DFT results

Within r2SCAN+D3(BJ), Zn2SSe (No. 156) (pressurized to 3 GPa) is found to have an atomic volume of 20.0 Å³/atom.

Within PET-MAD-S 1.6 (machine-learned potential), Mg2AsTe2 (No. 194) (pressurized to 3 GPa) (remark: doubtful: it relaxed to a cell whose proportions differ from the given one's by over 8%) is found to have an atomic volume of 23.9 Å³/atom.

Within Stillinger-Weber (force field), Zn5S2Te3 (No. 160) is found to have an atomic volume of 25.0 Å³/atom.

RbNaLi2Cl6 (No. 123) (pressurized to 4.5 GPa) was studied in GGA-PBEsol, where its atomic volume equals 19.6 Å³/atom.

fcc iridium (No. 225) (+0.75% equibiaxial strain in (111)) was studied in MEAM (force field), where its atomic volume equals 14.3 Å³/atom. In the lab, unstrained Ir (Fm-3m) shows a volume of 14.15 Å³/atom (diffraction).

YF3 (Fm-3m) was studied in r²SCAN, where its atomic volume equals 10.5 Å³/atom. In the lab, YF3 (Pnma) shows a volume of 11.95 Å³/atom (diffraction).

Within GGA-PBE, CoN (cobalt mononitride) (No. 216) (uniaxial [111] strain of -2.4%) is found to have an atomic volume of 9.5 Å³/atom.

Mg3Al2O6 (No. 160) (+1.6% equibiaxial strain in (0001)) was studied in rigid-ion Morse (force field), where its atomic volume equals 10.7 Å³/atom.